Calculated properties

| crystal | symmetry | case | method | remark | V/N [Å3/atom] | measured |
|---|---|---|---|---|---|---|
| wurtzite GaP | P63mc | - | PET-MAD-S 1.6 (machine-learned potential) | - | 20.2 | GaP (F-43m): volume = 20.24 Å³/atom (diffraction) |
| KAgO | #194 | - | PBEsol | - | 18.5 | KAgO (I-4m2): volume = 22.34 Å³/atom (diffraction) |
| Ta4Ni4Si7 | #139 | - | PBE | - | 13.2 | - |
| FeZn2O3 | #15 | - | PBE+U | - | 10.3 | - |
| HfWO4 | #7 | - | PET-OMAD-S (machine-learned potential) | - | 10.8 | - |
| SrV3O7 | #59 | - | PBE+U | - | 14.7 | volume = 13.48 Å³/atom (315 K, diffraction) |
| ordered NbAs0.25P0.75 | #25 | - | PBE | - | 16.5 | - |
| ordered PtSn0.5Si0.5 | #26 | - | PBE | - | 18.3 | - |
| CuIn2 | #38 | 0.5 GPa | PET-OMAD-S (machine-learned potential) | - | 21.2 | - |
| ordered Si0.5Sn0.5 | #186 | - | PET-MAD-S 1.6 (machine-learned potential) | - | 27.4 | - |
| hafnium tetrachloride (HfCl4) | #13 | +1.5% isotropic strain within the (001) plane | PET-OMat-S+D3(BJ) (machine-learned potential) | - | 28.0 | unstrained HfCl4 (P2/c): volume = 27.35 Å³/atom (diffraction) |
| Si7Ge3Sn4 | #44 | +0.5% axial strain in the [010] direction | PET-OMat-S (machine-learned potential) | - | 25.2 | - |
| SnZnO2 | #99 | - | SevenNet-0+D3(BJ) (machine-learned potential) | - | 15.0 | - |
| B20 cobalt monogermanide | - | 2 GPa | r2SCAN | - | 11.9 | - |
| NbWCN | #25 | - | PBEsol | - | 10.5 | - |
| LaLuO3 | P3m1 | - | PBE | - | 14.9 | - |
| macedonite (lead titanate) | - | - | r2SCAN+rVV10 | - | 12.5 | volume = 12.66 Å³/atom (90 K, diffraction) |
| Pt2PdNiSi4 | #6 | 4 GPa | PBE | - | 14.2 | - |
| ordered Ti0.5Hf0.5O2 | #216 | +1% isotropic strain within the (001) plane | PET-MAD-S 1.6 (machine-learned potential) | - | 27.0 | - |
| GeSb2Se2Te2 | #160 | - | rev-vdW-DF2 | - | 28.5 | - |
| bismuth triiodide (BiI3) | #162 | - | PBE+D3 | - | 45.2 | BiI3 (R-3): volume = 42.23 Å³/atom (diffraction) |
| TiTa2NbRu4 | #65 | 8 GPa | PET-OMAD-S (machine-learned potential) | - | 14.7 | - |
| potassium telluride (K2Te) | #194 | - | PET-OMat-S (machine-learned potential) | - | 39.0 | K2Te (Fm-3m): volume = 46.50 Å³/atom (diffraction) |
| TaSi2CGe2 | #156 | - | PET-OMAD-S (machine-learned potential) | - | 16.3 | - |
| Ba2SrTi3O9 | P4mm | -1.2% biaxial strain in the (001) plane | rigid-ion Morse (force field) | doubtful | 12.4 | - |
| Mn3IrAl3Sn | #187 | -2.4% isotropic strain within the (0001) plane | MACE-MPA-0 (machine-learned potential) | - | 14.0 | - |
| RbZn2BO3Br2 | #155 | - | AM05 | - | 23.6 | - |
| Hf3SnO8 | Amm2 | +2.4% biaxial strain in the (001) plane | LDA | - | 11.1 | - |
| W2Mo2Ge3Si5 | Pm | - | PBEsol | - | 13.9 | - |
| Cd5S4Se | Cm | +2% biaxial strain in the (010) plane | Stillinger-Weber (force field) | - | 26.1 | - |
| B3V3N8 | #174 | -3% axial strain in the [1-100] direction | r2SCAN | - | 9.6 | - |
| Si2N2O | Cmc21 | -1% uniaxial strain along [100] | PET-MAD-S 1.6+D3(BJ) (machine-learned potential) | - | 11.7 | unstrained Si2N2O (Cmc21): volume = 11.81 Å³/atom (diffraction) |